LDA+SOC predicts that CdPt$_{5}$Si in P4/mmm, #123 has an enthalpy of formation of -0.38 eV atom⁻¹.
r2SCAN predicts that Al$_{5}$NiCu$_{2}$Co$_{2}$ in P$\bar{1}$, #2 has a density of states N(E) averaged over approximately E$_{F}$ ± 0.4 eV of 0.435 states/eV per atom.
HSE06+BSE predicts that wolframite-type gallium tantalate (remark: doubtful: the k-points may have missed a band edge, or a crossing of bands) has a lowest direct exciton binding energy of 0.568 eV.
r2SCAN+D3(BJ) gives SnZrHfSe$_{6}$ in R$\bar{3}$, #148 (R-3 order with 0% unlike pairs) an enthalpy of formation of -1.16 eV atom⁻¹.
LDA gives TaZrK$_{2}$C$_{6}$ in Fm$\bar{3}$m, #225 (on the lattice of K2ZrTaO6) a density of states N(E) averaged over approximately E$_{F}$ ± 0.2 eV of 0.523 states/eV per atom.
BLYP predicts that ordered Mg$_{0.5}$Cd$_{0.5}$S in P4/mmm, #123 (at 12 GPa) (remark: doubtful: the gap is so narrow that the bands may be crossed or inverted) has a calculated E$_{gap}$ of 0.14 eV.
r2SCAN predicts that RhFe$_{7}$Re$_{4}$Si$_{4}$ in P$\bar{4}$3m, #215 has a net magnetic moment μ of 0.76 μ_B/atom.
HSE06 gives AlScCuSe$_{2}$Te$_{2}$ in C2, #5 a density of states N(E) averaged over approximately E$_{F}$ ± 0.2 eV of 0.104 states/eV per atom.
rVV10 gives C$_{3}$ClBrTe$_{3}$ in P2$_{1}$/c, #14 (at 4 GPa) a volume per atom of 22.5 Å³/atom.
HSE06+D3(BJ) predicts that Ga$_{7}$InTe$_{2}$Se$_{6}$ in P3m1, #156 (at 6 GPa) has a calculated E$_{gap}$ of 0.37 eV.
evGW0@r2SCAN predicts that C$_{4}$H$_{11}$NO$_{2}$S in Pmn2$_{1}$, #31 (+2.25% shear strain between [100] and [001]) has a calculated direct band gap of 9.836 eV.
PBEsol gives TaCr2AlC2 in P63/mmc (remark: without LO-TO splitting) a highest Γ-point phonon frequency of 663 cm^-1.
r2SCAN predicts that Ca$_{3}$SiO in Pnma, #62 has an enthalpy of formation of -1.64 eV atom⁻¹.
PBEsol gives rock-salt lutetium bismuthide in Fm$\bar{3}$m, #225 (remark: without LO-TO splitting) a highest Γ-point phonon frequency of 120 cm^-1.
r2SCAN predicts that Cu$_{2}$Ca$_{3}$O$_{4}$Cl$_{2}$ in I4/mmm, #139 (+1% biaxial strain in the (100) plane) has a density of states N(E) averaged over approximately E$_{F}$ ± 0.4 eV of 0.142 states/eV per atom, an elastic strain energy of 0.914 meV per atom and an average in-plane stress (tensile positive) of 1.238 GPa.
SevenNet-0 (machine-learned potential) predicts that Zn$_{7}$CdS$_{5}$Se$_{3}$ in P3m1, #156 (remark: without LO-TO splitting) has a highest Γ-point phonon frequency of 286 cm^-1.
PET-OMat-S (machine-learned potential) predicts that InRh in C2/m, #12 has a volume per atom of 17.4 Å³/atom. In the lab, InRh (Pm-3m) shows a volume of 16.32 Å³/atom (diffraction).
SevenNet-l3i5 (machine-learned potential) predicts that AgCu2TiSe4 in I-42m has an elastic constant C$_{44}$ of 15.59 GPa, a Poisson's ratio ν$_{H}$ in the Hill approximation of 0.398, an isotropic aggregate V$_{P}$ of 3.680 km/s, a transverse elastic wave velocity in the polycrystal of 1.516 km/s and a Θ$_{D}$ (elastic) of 177.7 K.
rev-vdW-DF2 gives PNO2F6 in C2/m (at 0.5 GPa) a volume per atom of 11.5 Å³/atom.
vdW-DF-C09 predicts that Ba2PbTiO6 in Fm-3m (+2% biaxial strain in the (001) plane) (remark: doubtful) has an effective mass of electrons of 0.34 mₑ.
LDA predicts that RhTi$_{2}$ in I4/mmm, #139 has a density of states N(E) averaged over approximately E$_{F}$ ± 0.2 eV of 0.455 states/eV per atom and an average electron speed at the Fermi level of 4.362 10⁵ m/s.
PBE0 gives sodium disulfide in Cmce, #64 a calculated E$_{gap}$ of 3.67 eV.
r2SCAN+D3(BJ) gives ZrTeClI in R3m, #160 an enthalpy of formation of -1.09 eV atom⁻¹.
HSE06+D3(BJ) gives SiCl2F3I in Cmce (at 0.5 GPa) an effective mass of electrons of 1.39 mₑ.
MACE-MPA-0+D3(BJ) (machine-learned potential) gives Zr$_{2}$SOH$_{2}$Br$_{2}$ in Pm, #6 a minimum optical phonon frequency ω$_{min}$ at the Γ point (imaginary modes negative) of 107.4 cm^-1.
SOGGA11 gives B$_{4}$P$_{3}$Bi in I$\bar{4}$2m, #121 an elastic constant C$_{13}$ of 82.33 GPa, an elastic constant C$_{33}$ of 277.1 GPa, an elastic constant C$_{44}$ of 144.4 GPa, a Poisson's ratio ν$_{H}$ in the Hill approximation of 0.170, an isotropic aggregate V$_{P}$ of 7.576 km/s and a transverse elastic wave velocity in the polycrystal of 4.775 km/s.
PBEsol predicts that Pt$_{3}$NiMgS$_{5}$O$_{3}$ in Cm, #8 has an enthalpy of formation of -0.58 eV atom⁻¹.
PBEsol gives Fe$_{2}$ScY$_{5}$O$_{2}$ in Amm2, #38 (remark: doubtful) a density of states N(E) averaged over approximately E$_{F}$ ± 0.2 eV of 0.697 states/eV per atom, a spin polarisation in the vicinity of the Fermi level of -4.28 % and a maximum site-projected spin moment of 1.018 μ_B.
PBEsol+D3(BJ) gives BiCd$_{3}$Cl$_{3}$ in Pm, #6 (remark: doubtful: the cells may differ in a second way, such as a distortion that only some of them made, so their differences needn't come from the stated change) a harmonic mean of the directional hole effective masses of 0.211 mₑ.
PBEsol gives Pb$_{4}$TiZr$_{4}$Sc in P4/m, #83 a minimum optical phonon frequency ω$_{min}$ at the Γ point (imaginary modes negative) of 59.15 cm^-1.
PBEsol gives AlGaZnS$_{4}$ in I$\bar{4}$, #82 (+2.4% biaxial strain in the (001) plane) a harmonic mean of the directional hole effective masses of 0.553 mₑ, an elastic strain energy of 4.197 meV per atom and an average in-plane stress (tensile positive) of 1.416 GPa.
SevenNet-0+D3(BJ) (machine-learned potential) gives AgBa$_{2}$SbO$_{6}$ in I4/m, #87 (+2.4% uniaxial strain along [001]) a volume per atom of 15.0 Å³/atom.